Benchmark for TmPd2Sn (Fm-3m)

Volume: calculated: OFR2 18.62 Å³/atom; r2SCAN+rVV10 18.38 Å³/atom; GGA-PBE 19.15 Å³/atom; r²SCAN 18.69 Å³/atom; GGA-PBEsol 18.53 Å³/atom; PET-OMat-S (machine-learned potential) 19.17 Å³/atom | expt.: 19.14 Å³/atom (diffraction)
Band gap: calculated: HSE 0.00 eV; r²SCAN 0.00 eV; PBEsol+SOC 0.00 eV; HSE12s 0.00 eV; OFR2 0.00 eV; GGA-PBEsol 0.00 eV; PBEsol+U 0.00 eV; WC 0.00 eV | expt.: 0 eV (D0_3 (BiF3 type), a metal, no gap)
Superconducting temperature: calculated: r2SCAN, by Allen and Dynes formula without 4f moments 4.2 K; r2SCAN, by McMillan's formula without 4f moments 4 K | expt.: 1.77 K (D0_3 (BiF3 type))